First-principles data

Within DFT-PBEsol, TaBGe₂ (P3m1) (remark: without LO-TO splitting) is found to have a highest-frequency Γ mode without LO–TO splitting of 554 1/cm. AlTaO₄ (Cmmm) ([100], [001] shear strain component = +5.4%) was studied in WC (remark: without LO-TO splitting), where its highest-frequency Γ mode without LO–TO splitting equals 849 1/cm. NaTaOH3 (P-1) was studied in PET-OMat-S (machine-learned potential) (remark: without LO-TO splitting), where its highest-frequency Γ mode without LO–TO splitting equals 1736 1/cm. SrAl₂ZrO₆ (I-42m) was studied in rigid-ion Morse (force field) (remark: without LO-TO splitting), where its highest-frequency Γ mode without LO–TO splitting equals 886 1/cm. CoNi₂Cu₂ (R-3m) was studied in EAM (force field) (remark: without LO-TO splitting), where its highest-frequency Γ mode without LO–TO splitting equals 298 1/cm. Within GFN1-xTB (tight binding), SnSi₅Ge₆ (Pm) (remark: without LO-TO splitting) is found to have a highest-frequency Γ mode without LO–TO splitting of 344 1/cm. A sheet of CoBrCl was studied in DFT-PBEsol (remark: without LO-TO splitting), where its highest-frequency Γ mode without LO–TO splitting equals 250 1/cm. RuCo8Ni (P3m1) was studied in PET-OMat-S (machine-learned potential) (remark: without LO-TO splitting), where its highest-frequency Γ mode without LO–TO splitting equals 279 1/cm. Within PET-MAD-S 1.6 (machine-learned potential), HfZrN2 (P-6m2) (+1.2% uniaxial strain along [0001]) (remark: without LO-TO splitting) is found to have a highest-frequency Γ mode without LO–TO splitting of 631 1/cm. Within SevenNet-0 (machine-learned potential), PbSn₃S₈ (Cmmm) (remark: without LO-TO splitting) is found to have a highest-frequency Γ mode without LO–TO splitting of 340 1/cm. GaAl₃N₄ (P-43m) (biaxial ε_∥ = +1%, (001) plane) was studied in DFT-PBE (remark: without LO-TO splitting), where its highest-frequency Γ mode without LO–TO splitting equals 687 1/cm. B2 NiMn was studied in DFT-PBEsol (remark: without LO-TO splitting), where its highest-frequency Γ mode without LO–TO splitting equals 257 1/cm. CdHgSeTe (R3m) was studied in Stillinger-Weber (force field) (remark: without LO-TO splitting), where its highest-frequency Γ mode without LO–TO splitting equals 240 1/cm. Measurements on CsO2 (I4/mmm) at ambient pressure find a highest zone-centre phonon of 1134 cm⁻¹ (powder, 295 K, Raman). tetragonal CsO₂ (under 4 GPa) was studied in DFT-PBEsol (remark: without LO-TO splitting), where its highest-frequency Γ mode without LO–TO splitting equals 1202 1/cm. GaVCGe (P3m1) was studied in PET-OMat-S (machine-learned potential) (remark: without LO-TO splitting), where its highest-frequency Γ mode without LO–TO splitting equals 866 1/cm. Within CHGNet 0.3.0 (machine-learned potential), CaMn₂O₃ (Cmmm) (remark: without LO-TO splitting) is found to have a highest-frequency Γ mode without LO–TO splitting of 474 1/cm. Within SevenNet-l3i5 (machine-learned potential), SrCaHf2O6 (P4/mmm) (remark: without LO-TO splitting) is found to have a highest-frequency Γ mode without LO–TO splitting of 827 1/cm. Within PBE+D3(BJ), Ag₂HgBi (F-43m) (remark: without LO-TO splitting) is found to have a highest-frequency Γ mode without LO–TO splitting of 83 1/cm. Within DFT-PBEsol, Na2LiAlH6 (Fm-3m) (-1% uniaxial strain along [110]) (remark: without LO-TO splitting) is found to have a highest-frequency Γ mode without LO–TO splitting of 1655 1/cm. Within RPBE, MoNbN₂ (P4/mmm) (remark: without LO-TO splitting) is found to have a highest-frequency Γ mode without LO–TO splitting of 419 1/cm. Within DFT-PBE, InSn (Cmme) (at 1.5 GPa) (remark: without LO-TO splitting) is found to have a highest-frequency Γ mode without LO–TO splitting of 93 1/cm. Within DFT-PBEsol, GeHf5N8 (F-43m) (remark: without LO-TO splitting) is found to have a highest-frequency Γ mode without LO–TO splitting of 820 1/cm. Sr2PbTiO6 (P4mm) was studied in SevenNet-l3i5 (machine-learned potential) (remark: without LO-TO splitting), where its highest-frequency Γ mode without LO–TO splitting equals 793 1/cm. Within SevenNet-0 (machine-learned potential), Ti4W2CN (P-3m1) (remark: without LO-TO splitting) is found to have a highest-frequency Γ mode without LO–TO splitting of 534 1/cm.